Q: What does CHGNet 0.3.0 (machine-learned potential) give for GeLi2Se4Sr in I-42m, tetragonal?
A: The volume is 24.4 Å³ per atom.

Task: estimate the HSE06 hybrid DFT result for AgIrLa in Imma, orthorhombic.
Answer: volume 20.4 Å³ per atom

Q: What does PET-OMAD-S (machine-learned potential) give for Nb9Ta2 in C2/m, monoclinic (+3% [001] uniaxial strain)?
A: The volume is 17.6 Å³ per atom.

Task: estimate the DFT (PBEsol) result for Zr2HfWN4 in C2/m.
Answer: volume 11.2 Å³ per atom

Task: estimate the r2SCAN+D3(BJ) result for C6H4S4 in P-1, triclinic (at a pressure of 1 GPa).
Answer: volume 13.2 Å³ per atom
In the lab, C6H4S4 (P-1) at ambient pressure shows a volume of 14.46 Å³/atom (100 K, diffraction).

Q: What does DFT (PBEsol) give for 3C-silicon carbide in F-43m, cubic ((111) biaxial strain, ε = +1%)?
A: The volume is 10.5 Å³ per atom.
Experiment gives unstrained SiC (F-43m) a volume of 10.35 Å³/atom (diffraction).

Task: estimate the r2SCAN+rVV10 result for ZrSn4S7Se3 in P3m1.
Answer: volume 23.9 Å³ per atom

Q: What does r2SCAN meta-GGA give for BaCrO6SnSr in F-43m, cubic?
A: The volume is 12.7 Å³ per atom.

Task: estimate the r2SCAN+D3(BJ) result for Cd2SnGeS6 in R3.
Answer: volume 21.0 Å³ per atom

Q: What does optPBE-vdW give for CuHf3PtZr3 in R3, rhombohedral?
A: The volume is 20.1 Å³ per atom.

Q: What does BEEF-vdW give for Sn3Ta2Te10 in P-3m1, trigonal?
A: The volume is 32.4 Å³ per atom.

Task: estimate the HSE06 hybrid DFT result for CrMo2N4Ti in P-3m1, trigonal.
Answer: volume 9.3 Å³ per atom

Task: estimate the DFT (PBEsol) result for CoV in Pm-3m, cubic (+3% [111] uniaxial strain).
Answer: volume 11.8 Å³ per atom

Q: What does DFT (PBEsol) give for ordered Cd0.5Zn0.5O in P3m1, trigonal (+1% [1-100] uniaxial strain)?
A: The volume is 14.0 Å³ per atom.

Task: estimate the PET-OMat-S (machine-learned potential) result for L12 Cu3Pd in Pm-3m, cubic.
Answer: volume 12.8 Å³ per atom
In the lab, it shows a volume of 12.56 Å³/atom (diffraction).

Q: What does r2SCAN meta-GGA give for Sn7Ge6Si in R3m?
A: The volume is 28.6 Å³ per atom.

Q: What does HISS give for Ba4Pt in Pm-3m (+0.75% biaxial strain in the (001) plane)?
A: The volume is 53.7 Å³ per atom.

Q: What does MACE-MPA-0 (machine-learned potential) give for Fe3Ge in Pm-3m?
A: The volume is 12.2 Å³ per atom.
In the lab, Fe3Ge (P63/mmc) shows a volume of 12.21 Å³/atom (diffraction).

Task: estimate the DFT-LDA result for ordered ScTe0.5Se0.5 in P4/mmm, tetragonal.
Answer: volume 21.4 Å³ per atom

Task: estimate the DFT-LDA result for Fe2Ni2Pd5Si in P4/mmm, tetragonal.
Answer: volume 12.7 Å³ per atom

Task: estimate the r2SCAN meta-GGA result for La4GeSi3 in Pmm2 (+0.75% biaxial strain in the (001) plane).
Answer: volume 26.5 Å³ per atom

Task: estimate the DFT (PBEsol) result for In2NSb in P3m1, trigonal.
Answer: volume 21.9 Å³ per atom

Q: What does MACE-MPA-0 (machine-learned potential) give for GeO3Ti in Amm2, orthorhombic?
A: The volume is 12.5 Å³ per atom.

Q: What does r2SCAN+rVV10 give for C8H12Cl4N4O2V2 in P-1 (at 2 GPa)?
A: The volume is 11.3 Å³ per atom.
In experiments on C8H12Cl4N4O2V2 (P-1) at ambient pressure, the volume is 13.76 Å³/atom (120 K, diffraction).

Task: estimate the r2SCAN meta-GGA result for A15 V3Pd in Pm-3n.
Answer: volume 13.7 Å³ per atom
Measurements on V3Pd (Pm-3n) find a volume of 13.96 Å³/atom (diffraction).

Task: estimate the optB88-vdW result for BaCu2O2 in I41/amd, tetragonal ((001) biaxial strain, ε = +3%).
Answer: volume 17.4 Å³ per atom
When unstrained BaCu2O2 (I41/amd) is measured, the volume is 16.48 Å³/atom (diffraction).

Task: estimate the HSE06 hybrid DFT result for Hf3TiRh4Si4 in Pm.
Answer: volume 15.2 Å³ per atom

Task: estimate the PET-OMat-S (machine-learned potential) result for gurimite (barium orthovanadate).
Answer: volume 16.7 Å³ per atom
As measured, it has a volume of 15.88 Å³/atom (diffraction).

Task: estimate the r2SCAN+D3(BJ) result for Bi3O2S3 in I4/mmm, tetragonal (at a pressure of 1 GPa).
Answer: volume 20.2 Å³ per atom
In the lab, Bi3O2S3 (I4/mmm) at ambient pressure shows a volume of 20.31 Å³/atom (diffraction).

Q: What does DFT (PBEsol) give for TaNi2B4 in Immm (at 3 GPa)?
A: The volume is 8.4 Å³ per atom.

Task: estimate the DFT (PBEsol) result for As3Ba2Cu3Sr in R32, rhombohedral (42% unlike-species pairs, R32 ordering).
Answer: volume 23.3 Å³ per atom

Q: What does PET-OMat-S (machine-learned potential) give for Pt2NiAl3 in P-4m2 (at 16 GPa)?
A: The volume is 15.3 Å³ per atom.